Computed values

Within PBE, hexagonal close-packed rhenium (11-20) (6.9 Å film) (remark: doubtful: it includes the strain energy of another functional's geometry) is found to have an E_surf of 3.36 J m-2.

Within r2SCAN+rVV10, CaF2-type PtGa2 (remark: doubtful) is found to have an electronic density of states near the Fermi level (within about 0.4 eV) of 0.416 states/eV per atom.

Germanium replacing bismuth (Ge_Bi) (site 2 of 3) in Bi7Sb (R3m) (14.3% Ge) was studied in PBE, where its lattice parameter along the a axis equals 8.938 Å, its cell length c equals 11.72 Å, its mean dopant–neighbour distance over the 3 closest atoms equals 2.901 Å and its relative variation of the volume per atom equals -7.115 %.

hexagonal cadmium sulfide (10-10) (14.6 Å film) was studied in PBEsol (remark: doubtful: it includes the strain energy of another functional's geometry), where its E_surf equals 0.38 J m-2.

Within HSE06@PBE, InGaAlAs3 (010) (Cm) (6.2 Å film) is found to have a VBM depth below vacuum of 5.48 eV.

The (0001) facet of low quartz (silica) (10.9 Å film) was studied in PW91 (remark: doubtful: it includes the strain energy of another functional's geometry), where its E_surf equals 2.22 J m-2. In the lab, SiO2 (quartz, P3121) shows a mean surface energy of 0.78 J/m² (powder).

KSbS2 (001) (C2/c) (14.6 Å film) was studied in PBE0@PBE, where its theoretical band gap equals 2.77 eV. In the lab, bulk KSbS2 (C2/c) shows a band gap of 1.67 eV (polycrystal, 300 K, database entry flagged as not calculated).

A neutral silicon-on-nickel antisite defect (Si_Ni) in CoNiSi4 (P4/mmm) (24-atom cell) was studied in r²SCAN, where its electronic density of states near the Fermi level (within about 0.4 eV) equals 0.219 states/eV per atom.

Within PBEsol, scandium replacing hafnium (Sc_Hf) in HfZrO4 (HZO) (P-4m2) (1 in 4) is found to have a lattice parameter along the a axis of 3.591 Å, a cell length c of 5.105 Å, a mean dopant–neighbour distance over the 4 closest atoms of 2.097 Å and a relative variation of the volume per atom of 0.248 %.

PdCo2 (10-10) (P-3m1) (11.4 Å film) was studied in LDA (VWN), where its electronic density of states near the Fermi level (within about 0.2 eV) equals 1.141 states/eV per atom, its spin polarization around the Fermi energy equals -73.69 % and its maximum local spin moment equals 1.938 Bohr magnetons.

The (11-20) surface of SrFCl (P63/mmc) (4.1 Å film) was studied in PBEsol, where its conduction band minimum below the vacuum level equals 1.96 eV.

Fe4Co (C2/c) was studied in PBEsol, where its formation energy per atom equals 0.01 eV/atom.